DFT results

Formula  Space group  System  experiment  Functional  Atomic volume [Å3/atom]
Mo₂O₈Zr  P3̄m1  under an applied pressure of 1.5 GPa  Mo2O8Zr (C2/c) at ambient pressure: volume 13.00 Å³/atom (diffraction)  SCAN+rVV10  13.3
HfS₃Zr  C2/m  uniaxially strained by +1.6% along [100]  -  PBEsol  19.5
Nb9Ir  C2/m  -  -  PBEsol  17.0
Pd4Tl3  R-3  -  -  HSE06  18.7
CGe₁₃Si₂  P3m1  (0001) in-plane biaxial strain of +1%  -  GFN1-xTB (tight binding)  22.9
BeMn3Te4  P-4m2  +0.75% uniaxial strain along [110]  -  SevenNet-l3i5 (machine-learned potential)  29.8
Br₂GaI  C2/m  -  -  PET-OMat-S+D3(BJ) (machine-learned potential)  37.4
Br₃TlYb  Pm3̄m  -  -  WC  34.8
Cu3Au-type InNi₃  -  -  -  r2SCAN  12.7
O₂TeY₂  I4/mmm  -  -  r2SCAN  19.2
zinc-blende HgSe  F-43m  -  volume 28.07 Å³/atom (diffraction)  AM05  29.6
Au₈Ta  I4/mmm  -  -  PBEsol  17.2
Fe₂Ni  P3̄m1  -  -  PET-OMat-S (machine-learned potential)  11.4
NiPtTi₂  Pmm2  under an applied pressure of 2 GPa  -  r2SCAN  14.3
C₂₆H₁₀N₄  P1̄  under an applied pressure of 8 GPa  C26H10N4 (P-1) at ambient pressure: volume 12.45 Å³/atom (100 K, diffraction)  PET-OMat-S+D3(BJ) (machine-learned potential)  8.2
ordered Ge₁.₅Si₁.₅N₄  R3  uniaxially strained by -3% along [0001]  -  HSE06  10.1